At the DFT (PBE) level, tetragonal ZnMgAuNi (#123) (superlattice with 2/2 periodicity) shows a D(E) averaged from about 0.4 eV below to about 0.4 eV above E_F of 0.420 states/eV per atom.
At the DFT (PBE) level, V2TaTiC4 (P2/m) (1 + 1 superlattice) (remark: doubtful: the average over energy may be far from the value at the Fermi level itself, and can even change the other way) shows a D(E) averaged from about 0.4 eV below to about 0.4 eV above E_F of 0.429 states/eV per atom.
According to PW91, orthorhombic NiCuPt4Fe2 (#51) (superlattice with 2/2 periodicity) has a D(E) averaged from about 0.4 eV below to about 0.4 eV above E_F of 0.823 states/eV per atom, a spin polarisation in the vicinity of the Fermi level of -53.65 % and a highest spin moment of any atom of 3.251 μ_B.
According to DFT (PBE), MnCoNi (I4mm) (remark: doubtful) has a D(E) averaged from about 0.4 eV below to about 0.4 eV above E_F of 1.449 states/eV per atom.
According to DFT (PBEsol), MnWSi2 (Amm2) has a D(E) averaged from about 0.4 eV below to about 0.4 eV above E_F of 0.703 states/eV per atom.
At the DFT (PBE) level, Zr2MoWN4 (P-6m2) (1 + 1 superlattice) shows a D(E) averaged from about 0.4 eV below to about 0.4 eV above E_F of 0.425 states/eV per atom.
According to WC, Pd2GeSi (Pmn21) has a D(E) averaged from about 0.4 eV below to about 0.4 eV above E_F of 0.279 states/eV per atom.
According to DFT (PBE), trigonal NbTaCN (#156) (superlattice with 4/4 periodicity) has a D(E) averaged from about 0.4 eV below to about 0.4 eV above E_F of 0.479 states/eV per atom.
According to DFT (PBEsol), monoclinic TiHfBC (#7) (superlattice with 2/2 periodicity) has a D(E) averaged from about 0.4 eV below to about 0.4 eV above E_F of 0.311 states/eV per atom.
At the DFT (PBEsol) level, PdPt (P4/nmm) (2 + 2 superlattice) (remark: doubtful) shows a D(E) averaged from about 0.4 eV below to about 0.4 eV above E_F of 1.543 states/eV per atom.
Measurements on SnCo2Ti (Fm-3m) find an ordered moment of 1.03 μB (for Co, Moment per Co). According to DFT (PBEsol), Heusler SnCo2Ti has a D(E) averaged from about 0.4 eV below to about 0.4 eV above E_F of 0.525 states/eV per atom, a spin polarisation in the vicinity of the Fermi level of 11.85 % and a highest spin moment of any atom of 1.011 μ_B.
At the r2SCAN meta-GGA level, rhombohedral La2CF (#166) shows a D(E) averaged from about 0.4 eV below to about 0.4 eV above E_F of 0.306 states/eV per atom.
According to DFT (PBEsol), orthorhombic Sn2Si2CGe3 (#25) has a D(E) averaged from about 0.4 eV below to about 0.4 eV above E_F of 0.149 states/eV per atom.
At the DFT-LDA level, rhombohedral ScYN2 (#166) shows a D(E) averaged from about 0.4 eV below to about 0.4 eV above E_F of 0.046 states/eV per atom.
According to DFT (PBE), monoclinic PdNiBaAs2 (#11) (superlattice with 1/1 periodicity) has a D(E) averaged from about 0.4 eV below to about 0.4 eV above E_F of 0.685 states/eV per atom.
At the DFT-LDA level, hexagonal Ta2CN (#187) (superlattice with 1/1 periodicity) shows a D(E) averaged from about 0.4 eV below to about 0.4 eV above E_F of 0.502 states/eV per atom.